Computed values

PET-OMat-S (machine-learned potential) run on KPS3 (space group C2/m, monoclinic) finished: ΔHf = -0.69 eV per atom
DFT-HSE06 run on Cs2AgScCl6 (space group Fm-3m, cubic) finished: calculated Eg (direct) = 5.076 eV
DFT-r2SCAN run on Pb2ZrHfO6 (space group Amm2, orthorhombic) finished: calculated Eg (direct) = 3.325 eV
DFT-PBEsol run on Nb2C (niobium subcarbide) (space group P-3m1, trigonal), +1.6% biaxial strain in the (0001) plane finished: DOS within ~0.2 eV of EF = 0.516 states/eV per atom, strain energy = 10.31 meV/atom, average of the two in-plane principal stresses (tension taken as positive) = 7.392 GPa
SevenNet-l3i5 (machine-learned potential) run on La2ScGaO6 (space group P4/mmm, tetragonal) (remark: without LO-TO splitting) finished: ω_max(Γ) = 719 cm^-1
DFT-PBEsol run on MgLa2BiO6 (space group R-3, rhombohedral), at 8 GPa finished: ΔV/V0 = -6.242 %
DFT-r2SCAN run on TaNb2N3 (space group C2/m), at 15 GPa finished: a-axis length = 13.47 angstrom, b lattice parameter = 3.049 angstrom, c-axis length = 6.146 angstrom, theoretical density = 10.95 g/cm3, average distance from each atom to its closest neighbor = 2.131 angstrom, shortest bond length from Ta to its first coordination sphere = 2.066 angstrom
DFT-PBEsol run on ordered Ga0.5Al0.5N (space group P3m1, trigonal), -1% biaxial strain in the (0001) plane finished: total (electronic + ionic) dielectric constant = 9.2
PBE+D3(BJ) run on ordered SnS0.6Se1.4 (space group Cm, monoclinic) finished: shortest bond length from Se to its first coordination sphere = 2.699 angstrom, maximum first-shell Se–neighbour separation r_max = 2.740 angstrom
DFT-PBE run on L12 AuAg3 (remark: doubtful) finished: DOS within ~0.2 eV of EF = 0.275 states/eV per atom
DFT-PBE run on ordered Mg0.5Zn0.5Se (space group Cm, monoclinic), +2.4% uniaxial strain along [001] finished: calculated electronic band gap = 1.81 eV
DFT-PBE run on Cu2Al2SSe3 (space group C2, monoclinic) finished: me* = 0.14 m0
SCAN run on TiV2NbO8 (space group Pmmm) finished: DOS within ~0.4 eV of EF = 0.318 states/eV per atom, spin polarization P close to the Fermi level = 80.22 %, largest local magnetic moment (spin contribution) = 1.396 μB
MACE-MPA-0 (machine-learned potential) run on ordered Ge0.25Si0.75O2 (space group C2/m, monoclinic) finished: volume per atom = 8.5 Å^3/atom
MACE-MPA-0+D3(BJ) (machine-learned potential) run on wurtzite gallium(III) arsenide, +0.75% uniaxial strain along [0001] finished: strain energy = 0.568 meV/atom, applied uniaxial stress (σ > 0 for tension) = 1.049 GPa
r²SCAN+D4 run on 2H-silicon carbide (space group P6_3mc, hexagonal), started as wurtzite finished: volume per atom = 10.3 Å^3/atom [observed: volume = 10.34 Å³/atom (diffraction)]
DFT-r2SCAN run on chalcopyrite copper gallium disulfide, +1.2% biaxial strain in the (100) plane finished: strain energy = 1.494 meV/atom, average of the two in-plane principal stresses (tension taken as positive) = 1.255 GPa
DFT-PBEsol run on hcp Zn (space group P63/mmc), at 10 GPa finished: DOS within ~0.2 eV of EF = 0.188 states/eV per atom
PET-OMat-S (machine-learned potential) run on Cr3P (space group I-42m, tetragonal), -3% biaxial strain in the (110) plane finished: strain energy = 29.63 meV/atom, average of the two in-plane principal stresses (tension taken as positive) = -14.74 GPa
PET-OMat-S (machine-learned potential) run on ordered Ta0.125Nb0.875C (space group P2/m, monoclinic), -1% biaxial strain in the (001) plane finished: strain energy = 3.339 meV/atom, average of the two in-plane principal stresses (tension taken as positive) = -4.787 GPa
DFT-PBEsol run on orthorhombic lithium gallium sulfide finished: a-axis length = 6.545 angstrom, b lattice parameter = 7.894 angstrom, c-axis length = 6.245 angstrom, theoretical density = 2.898 g/cm3, average distance from each atom to its closest neighbor = 2.321 angstrom [observed: a = 6.519, b = 7.872, c = 6.238 Å (diffraction, on the paper's own axes), density = 2.94 g/cm³ (calculated X-ray density)]
DFT-PBEsol run on TiNbCSi (space group R3m, rhombohedral) (remark: doubtful: it includes the strain energy of another functional's geometry) finished: ΔHf = -0.65 eV per atom
DFT-PBE run on wurtzite AlSb (space group P63mc), +2.4% biaxial strain in the (11-20) plane (remark: without LO-TO splitting) finished: ω_max(Γ) = 297 cm^-1 [observed: unstrained AlSb (F-43m): highest zone-centre phonon = 319 cm⁻¹ (infrared reststrahlen reflectivity)]
DFT-PBEsol run on Mn3Pd (space group Pm-3m, cubic) (remark: not the ground state) finished: total magnetic moment per atom = 0.42 μB/atom